DFT results

Experimentally, Cu2GeSe3 (Cc) has a formation enthalpy of -173.9 kJ/mol (powder, 298 K, EMF with a solid Cu+ electrolyte). At the r2SCAN meta-GGA level, Cu2GeSe3 (copper germanium selenide) (Cmc21) shows a ΔE_f of -0.28 eV per atom.
According to r²SCAN+D4+SOC, CsRbCd2P2 (P-3m1) has a ΔE_f of -0.44 eV per atom.
At the HSE06+D3(BJ) level, Hf3VSe6Te2 (Pm) (remark: doubtful: it includes the strain energy of another functional's geometry) shows a ΔE_f of -1.19 eV per atom.
At the vdW-DF2 level, Co5CuAl6 (Cmmm) (remark: doubtful: it includes the strain energy of another functional's geometry) shows a ΔE_f of -0.49 eV per atom.